Simulation summary

When hexagonal BaAg2Ge3 [P6/mmm, hexagonal] is calculated with DFT (r2SCAN), the volume per atom is 22.3 A^3/atom.
We ran DFT (r2SCAN) on alpha-PbO2-type germanium oxide [Pbcn, orthorhombic] (sheared by +5.4% between the [001] and [010] axes) (remark: without LO-TO splitting) and found that its highest optical phonon frequency at Γ is 829 cm⁻¹. Experimentally, unstrained GeO2 (rutile-type, P42/mnm) has a highest zone-centre phonon of 873 cm⁻¹ (300 K, micro-Raman spectroscopy).
We ran SCAN+rVV10 on Al2C [P63/mmc] and found that its ΔEf is -0.12 eV per atom.
When orthorhombic SnPb3S3Se [Pmmm, orthorhombic] is calculated with DFT (PBEsol), the lowest optical phonon frequency at Γ (imaginary shown as negative) is -44.32 cm⁻¹.
When NaCa2PO [P4/mmm] is calculated with r2SCAN+D3(BJ), the volume per atom is 18.5 A^3/atom.
When trigonal Cd2HgSe2Te [P3m1, trigonal] is calculated with DFT (PBEsol), the G_VRH is 14.01 GPa, the Hill-averaged Young's modulus is 38.30 GPa, the elastic constant C11 is 71.28 GPa, the elastic constant C12 is 39.16 GPa, the elastic constant C13 is 33.57 GPa and the elastic constant C33 is 74.80 GPa.
We ran hybrid DFT (HSE06) on hexagonal La2CdCuSi2 [P-6m2, hexagonal] and found that its lowest optical phonon frequency at Γ (imaginary shown as negative) is 58.13 cm⁻¹.
When tetragonal SrZn2GeP [I4mm, tetragonal] is calculated with hybrid DFT (HSE06), the calculated energy gap is 0.00 eV.
We ran r2SCAN+rVV10 on monoclinic SnTiO3 [P21/m, monoclinic] and found that its minimum distance from Sn to its nearest neighbors is 2.102 Å and its maximum distance from Sn to its first-shell neighbors is 2.246 Å.
When Ta3V3CN2 [P3m1] is calculated with DFT (PBEsol), the intrinsic resistivity at 300 K is 22.6 μΩ·cm.
We ran LAK on zinc-blende InSb [F-43m] and found that its volume per atom is 37.5 A^3/atom. In experiments on it, the volume is 33.98 Å³/atom (diffraction).
When triclinic LiMgSc2Pt2 [P-1, triclinic] is calculated with rev-vdW-DF2, the electronic density of states near the Fermi level (within about 0.4 eV) is 0.615 states/eV per atom.
When 1T-Gd2CCl2 is calculated with HSE06+D3(BJ), the max. atomic spin moment ms is 7.005 Bohr magnetons.
We ran AM05 on orthorhombic MgSiPAs [I212121, orthorhombic] and found that its ΔEf is -0.33 eV per atom.
We ran SCAN+rVV10 on trigonal Ca2MgSe3 [P-3m1, trigonal] and found that its reciprocal of the direction-averaged inverse hole effective mass is 0.440 m_e.
We ran DFT (PBEsol) on monoclinic MnFe2Pt3 [P2/m, monoclinic] (remark: not the ground state) and found that its polycrystalline P-wave velocity is 4.702 km/s, its transverse acoustic velocity vT in polycrystalline form is 2.527 km/s and its Debye temperature from elastic wave velocities is 351.4 K.